Computed values

hybrid DFT (HSE06) run on Zn3TeS2 (I-4m2, No. 119) finished: calculated least direct gap = 2.23 eV, calculated band gap with spin-orbit coupling = 2.00 eV
hybrid DFT (HSE06) run on Zr5Mg2O12 (P1, No. 1) finished: calculated least direct gap = 5.65 eV, calculated band gap with spin-orbit coupling = 5.62 eV
hybrid DFT (HSE06) run on Ba2Ca2P2O11Se (P2_1/c, No. 14) finished: calculated least direct gap = 6.30 eV
DFT (r2SCAN) run on ZrPdSn (F-43m) finished: calculated least direct gap = 1.26 eV
r2SCANh run on hexagonal CrSi2 finished: calculated least direct gap = 1.48 eV, density = 5.24 g/cm³, energy above competing phases = 34 meV/atom [expt.: smallest direct gap 0.67 eV (optical absorption), density 4910 kg/m³, or 4.91 g/cm³ (C40)]
hybrid DFT (HSE06) run on AlGeTe (R-3m, No. 166) finished: calculated least direct gap = 1.26 eV
hybrid DFT (HSE06) run on beta-PbTeO3 finished: calculated least direct gap = 4.13 eV, calculated band gap with spin-orbit coupling = 3.62 eV
r2SCAN+rVV10 run on spinel Ga2ZnO4 (Fd-3m, No. 227) finished: calculated least direct gap = 3.37 eV
DFT (r2SCAN) run on SnCu2BaS4 (P3_121, No. 152) finished: calculated least direct gap = 0.75 eV [expt.: band gap 1.96 eV (powder)]
hybrid DFT (HSE06) run on CdSrO2 (Pnma, No. 62) finished: calculated least direct gap = 2.10 eV
hybrid DFT (HSE06) run on LuGaB2O6 (R-3, No. 148) finished: calculated least direct gap = 7.12 eV
hybrid DFT (HSE06) run on Mg3HgO4 (Pmn21) finished: calculated least direct gap = 2.72 eV, calculated band gap with spin-orbit coupling = 2.57 eV, density = 5.37 g/cm³, energy above competing phases = 109 meV/atom
HSE06+D3 run on CdMg2Te3 (Cc, No. 9) finished: calculated least direct gap = 2.87 eV, calculated band gap with spin-orbit coupling = 2.58 eV, density = 4.63 g/cm³, energy above competing phases = 48 meV/atom
hybrid DFT (HSE06) run on Mg5CdO6 (C2/m) finished: calculated least direct gap = 5.06 eV
hybrid DFT (HSE06) run on TaAlO3 (C2/m, No. 12) finished: calculated least direct gap = 1.37 eV, calculated band gap with spin-orbit coupling = 0.93 eV
hybrid DFT (HSE06) run on BaGa2O4 (P6322) finished: calculated least direct gap = 4.82 eV